First-principles data

Compound  Symmetry  Case  Method  Ionization potential [eV]  expt.
cubic Sr2HgGe (strontium mercury germanide)  Fm-3m, no. 225  (110) surface, 5.5 Å film  DFT-r2SCAN  2.77  -
AlSiO3  -  (10-10) film, about 8 Å thick (on the ordered crystal's own axes), with S for the outermost O  DFT-PBEsol  5.69  -
monoclinic RaS2 (radium sulfide)  C2/c, no. 15  (010) surface, 7.2 Å film  DFT-HSE06  3.96  -
InAl3Sb4  Cm  (010) surface, 8.9 Å film  DFT-PBEsol  4.83  -
Cu2MoBr6 (copper molybdenum bromide)  -  sheet  HISS  7.22  -
trigonal RbK3Na2As2 (rubidium potassium sodium arsenide)  P3m1, no. 156  (11-20) surface, 8.0 Å film  HISS  2.58  -
Sr4GaBi  C2/c  (001) surface, 12.3 Å film  HSE12  2.65  -
monoclinic BaWN3 (barium tungsten nitride)  C2/m, no. 12  (001) surface, 12.4 Å film  mBEEF  3.60  -
orthorhombic K2AuCoO4 (potassium gold cobalt oxide)  Amm2, no. 38  (010) surface, 4.4 Å film  DFT-PBEsol  2.66  -
lithium chloride  -  (110) film, about 12 Å thick, with Na for the outermost Li  DFT-HSE06  6.02  -
MoCoSi  F-43m  (110) surface, 7.8 Å film  DFT (LDA)  4.78  -
AgCdInSe3  Cm  (010) surface, 4.3 Å film  PBEsol+D3(BJ)  5.41  -
rhombohedral Cd4HgSe2Te3(010)  R3m, no. 160  9.0 Å film  SG4  5.22  -
orthorhombic Br3ClPdTl2(010)  Amm2, no. 38  10.1 Å film  DFT-PBEsol  5.08  -
trigonal Ga2In2PSb3(11-20)  P3m1, no. 156  6.5 Å film  DFT-r2SCAN  5.19  -
tetragonal PtSe (platinum selenide)  P42/m, no. 84  (101) surface, 9.6 Å film  DFT-r2SCAN  5.47  -
SrTiO3  R-3  (11-20) surface, 5.4 Å film  DFT-PBEsol  5.86  SrTiO3 (cubic perovskite, Pm-3m): ionisation energy 7.5 eV ((001) face, photoelectron spectroscopy)
monoclinic AlAs2Ga5P4(010)  Cm, no. 8  5.8 Å film  r²SCAN+D3(BJ)-ATM  5.67  -
TeO3  -  sheet  DFT-PBEsol  9.21  -
Na2PtTe2  Cmc21  (010) surface, 11.4 Å film  DFT-HSE06  4.85  -
tetragonal FGaMoO4(001)  P4/nmm, no. 129  8.0 Å film  HSEsol  9.17  -
Pt2Se3Te  -  sheet  HLE17  6.62  -
BaBi2O4  R-3m  sheet, 1 layer  HSE06+D3  5.04  -
trigonal intermetallic Li3AcBi2(11-20)  P-3m1, no. 164  4.8 Å film  DFT-HSE06  3.94  -
Sr2In2O5  -  (100) film, about 14 Å thick (on the ordered crystal's own axes), with Ba for the outermost Sr  DFT-PBEsol  3.58  -
rhombohedral RbScS2 (rubidium scandium sulfide)  R-3m, no. 166  (11-20) surface, 9.5 Å film  DFT (LDA)  4.47  -
tetragonal BGeNaO4(100)  I-4, no. 82  4.8 Å film  mBEEF  6.25  -
tetragonal CaCu2GeS4(100)  I-42m, no. 121  8.7 Å film  DFT-PBEsol  4.99  -
tetragonal FrK2CrO4 (francium potassium chromium oxide)  I-42m, no. 121  (100) surface, 9.6 Å film  DFT-r2SCAN  2.77  -
BaGaSbF  P4/nmm  (101) surface, 8.3 Å film  DFT-PBEsol  3.96  -
beta-strontium cyanamide(10-10)  R-3m, no. 166  4.6 Å film  DFT-r2SCAN  4.34  -
orthorhombic Ge2Se2SnTe(110)  Cmc21, no. 36  17.1 Å film  DFT-PBEsol  4.37  -